Calculated properties

Q: What does HSE06 give for MoGeAs in #62?
A: The formation energy per atom is -0.1 eV atom⁻¹.

Q: What does r²SCAN give for BaSr2BiF4 in #123?
A: The formation energy per atom is -3.4 eV atom⁻¹.

Task: estimate the r²SCAN result for Hf2TiIr3Bi2Sb in #119.
Answer: volume 21 Å³/atom

Task: estimate the r²SCAN result for CaNbN2 in #166.
Answer: formation energy per atom -1.4 eV atom⁻¹

Q: What does r2SCAN+rVV10 give for PoTe in #225?
A: The formation energy per atom is 0.0 eV atom⁻¹.

Task: estimate the r²SCAN result for Na3Co3Ge4O14 in #8.
Answer: volume 11 Å³/atom

Task: estimate the r²SCAN result for Zr4AsP3 in #187.
Answer: magnetization M 0.0 μ_B/atom

Q: What does r²SCAN give for AlCr2Te4(311) surface in #227?
A: The E_surf is 0.5 J m-2.

Q: What does r2SCANh give for NaNbO2 in P63/mmc?
A: The computed minimum direct band gap is 2.41 eV, the computed SOC-corrected band gap is 2.28 eV, the density is 5.69 g/cm3 and the energy above the lowest-energy combination of other phases is -96 meV atom⁻¹.

Task: estimate the r²SCAN result for FeNiB2(101) surface in #11.
Answer: E_surf 2.3 J m-2

Task: estimate the HSE06 result for MgZn3Te4 in #121.
Answer: computed band gap Eg 2.5 eV
As measured, MgZn3Te4 (alloy, F-43m) has a band gap of 2.4 eV (UV-vis-NIR transmittance).

Task: estimate the r²SCAN result for Hf4Pd3Se in Amm2.
Answer: bulk modulus K 151 GPa

Q: What does r2SCAN+U give for molybdenum pentoxide in #59?
A: The density is 4.69 g/cm3.

Task: estimate the r2SCAN+rVV10 result for SbPO4 in P21/m.
Answer: volume 13 Å³/atom

Q: What does r2SCAN+rVV10 give for Ba3P in P-31m?
A: The magnetization M is 0.0 μ_B/atom.

Q: What does r²SCAN give for Si7S4 in #121 (temperature: 300)?
A: The LTC in the direction of easiest heat flow at 300 K from the phonon Boltzmann equation at the r2SCAN level is 7.02 W m⁻¹ K⁻¹, the directionally averaged lattice thermal conductivity κl at 300 K for a monoisotopic composition (Peierls–Boltzmann equation, r2SCAN) is 6.03 W m⁻¹ K⁻¹, the r2SCAN BTE 4ph share of heat-carrying phonon scattering at T = 300 K is 34.7 %, the mean free path above which phonons carry half of the heat at 300 K (Boltzmann transport, r²SCAN) is 67.4 nm, the aa component of the lattice thermal conductivity tensor at 300 K (BTE with r2SCAN force constants) is 5.46 W m⁻¹ K⁻¹ and the lattice contribution to the thermal conductivity along b at 300 K (Boltzmann transport, r2SCAN meta-GGA) is 5.46 W m⁻¹ K⁻¹.

Q: What does HSE06+D3 give for AlHTe in #61?
A: The computed band gap Eg is 3.2 eV.

Q: What does r²SCAN give for CsGa3F9 in #191?
A: The volume is 15 Å³/atom.

Q: What does PBEsol give for Ag3In8Ga in #5?
A: The magnetization M is 0.0 μ_B/atom.

Q: What does r2SCAN+rVV10 give for Sn2SbSe in #166?
A: The bulk modulus K is 58 GPa.

Q: What does the bands' velocities (r2SCAN, with PBEsol's spin-orbit correction) give for Ir2SnSb in #26?
A: The unscreened free-carrier plasma energy (r2SCAN meta-GGA, any SOC correction included) is 3.54 eV.

Q: What does r2SCAN+rVV10 give for the (001) surface of GeSiS4 in P-4m2?
A: The E_surf is 0.1 J m-2.

Task: estimate the r2SCAN+rVV10 result for bixbyite In2O3 in Ia-3.
Answer: formation energy per atom -1.9 eV atom⁻¹
Measurements on it find a formation enthalpy of -930.9 kJ/mol (298 K).

Q: What does r2SCAN+U, with HSE06's ε∞ give for manganese metavanadate in #136?
A: The highest phonon frequency at Γ with the non-analytical term correction is 793 cm⁻¹ and the refractive index for light polarised along the slowest principal axis is 2.98.